Computed values

LDA run on wurtzite Si0.5Ge0.5, ε_[1-100] = -2%, uniaxial (remark: without LO-TO splitting) finished: highest Γ-point phonon frequency = 419 1/cm; vs experiment: Si0.5Ge0.5 (diamond-type random alloy, Fd-3m): highest zone-centre phonon 490 cm⁻¹ (film, 300 K, Raman scattering)
GGA-PBE run on B2 ZrCo (space group Pm-3m, #221) (remark: without LO-TO splitting) finished: highest Γ-point phonon frequency = 184 1/cm
PET-MAD-S 1.6 (machine-learned potential) run on K6NBr3 (space group Fm-3m) (remark: without LO-TO splitting) finished: highest Γ-point phonon frequency = 327 1/cm
GGA-PBEsol run on CdZnSeTe (space group P3m1, #156), ε_[11-20] = +1.6%, uniaxial (remark: without LO-TO splitting) finished: highest Γ-point phonon frequency = 184 1/cm
Stillinger-Weber (force field) run on Cd3HgSe3Te (space group P3m1) (remark: without LO-TO splitting) finished: highest Γ-point phonon frequency = 253 1/cm
PET-OMat-S (machine-learned potential) run on YCoAgB2 (space group I-4m2, #119) (remark: without LO-TO splitting) finished: highest Γ-point phonon frequency = 644 1/cm
PET-OMat-S (machine-learned potential) run on Ru4PtNi3 (space group P4/mmm) (remark: without LO-TO splitting) finished: highest Γ-point phonon frequency = 234 1/cm
GGA-PBEsol run on CaCuP (space group P63/mmc, #194), ε_[0001] = +3%, uniaxial (remark: without LO-TO splitting) finished: highest Γ-point phonon frequency = 313 1/cm
GGA-PBE run on InSe, atomically thin sheet (remark: without LO-TO splitting) finished: highest Γ-point phonon frequency = 217 1/cm
GGA-PBE run on rutile SnO2, (001) biaxial strain, ε = +1.5% (remark: without LO-TO splitting) finished: highest Γ-point phonon frequency = 682 1/cm; vs experiment: unstrained SnO2 (rutile, P42/mnm): highest zone-centre phonon 776 cm⁻¹ (B2g Raman)
GGA-PBEsol run on Mg3BiH3 (space group Pm-3m, #221) (remark: without LO-TO splitting) finished: highest Γ-point phonon frequency = 561 1/cm
PET-MAD-S 1.6 (machine-learned potential) run on AgCuAl2 (space group P-6m2, #187), (0001) biaxial strain, ε = -1% (remark: without LO-TO splitting) finished: highest Γ-point phonon frequency = 289 1/cm
SevenNet-l3i5 (machine-learned potential) run on Y4AlGaN6 (space group Cm, #8) (remark: without LO-TO splitting) finished: highest Γ-point phonon frequency = 691 1/cm
GGA-PBEsol run on CsKMnH6 (space group F-43m, #216) (remark: without LO-TO splitting) finished: highest Γ-point phonon frequency = 1695 1/cm
MACE-MPA-0 (machine-learned potential) run on Na2TaNbO6 (space group R3, #146) (remark: without LO-TO splitting) finished: highest Γ-point phonon frequency = 906 1/cm
GGA-PBE run on InBP2 (space group P-4m2, #115) (remark: without LO-TO splitting) finished: highest Γ-point phonon frequency = 627 1/cm